Computed values

Ti4IrCo (space group P4/mmm), [100]–[001] shear strain: +1.2%
functional: r²SCAN
remark: doubtful
net magnetic moment: 0.1 μB per atom

Cu4ZnCdSi2S4Se4 (space group P1), +1% uniaxial deformation along [010]
functional: N12-SX
calculated band gap: 2.0 eV

Pb3ZrTiSnO9 (space group Cm), ε_biax = -0.5% in the (010) plane
functional: PBEsol
volume: 13 Å³ per atom

NiO2 (space group I41/amd)
functional: rev-vdW-DF2
density of states within about 0.2 eV of the Fermi level: 0.640 states/eV per atom
energy relative to the P-3m1 structure: 194.1 meV/atom

Y2AsPO6 (space group R3m)
functional: MACE-MPA-0+D3(BJ) (machine-learned potential)
bulk modulus: 77 GPa

Fe3PtNi4 (space group C2/m), ε_biax = -4.5% in the (010) plane
functional: PBEsol
calculated band gap: 0.0 eV

BaSrPt2Al3 (space group Cm)
functional: PET-OMat-S (machine-learned potential)
volume: 23 Å³ per atom

La2Pd3CuGa4 (space group P-4m2)
functional: MVS
calculated band gap: 0.0 eV

K6Na6BiAs3 (space group Cm)
functional: PET-MAD-S 1.6 (machine-learned potential)
bulk modulus: 16 GPa

Pb2AlTaO6 (space group Fm-3m)
functional: PBEsol
mean electron effective mass: 0.26 electron masses

Sn3O4 (space group P21/c)
functional: r²SCAN
calculated band gap: 2.1 eV
experimental value: Sn3O4 (P21/c): band gap = 2.46 eV (powder, nanostructure, UV-vis diffuse reflectance)

BeCdHgSe3 (space group P3m1), ε_biax = +1% in the (0001) plane
functional: HSE06
strain normal to the (0001) plane: -0.682 %

InBi (space group P4/nmm)
functional: r2SCAN+D3(BJ)
remark: doubtful: the k-mesh, or the interpolation on it, may be too coarse
density of states within about 0.2 eV of the Fermi level: 0.233 states/eV per atom
mean Fermi velocity: 6.120 10⁵ m/s

LaV2O6 (space group C2/m), -1.5% biaxial strain in the (010) plane
functional: vdW-DF2
calculated band gap: 0.0 eV

Zr5Se6Te4 (space group P-3m1), -0.5% biaxial strain in the (0001) plane
functional: LDA
density of states within about 0.4 eV of the Fermi level: 0.282 states/eV per atom

AgMg5 (space group I4/mcm)
functional: HSE06
density of states within about 0.4 eV of the Fermi level: 0.332 states/eV per atom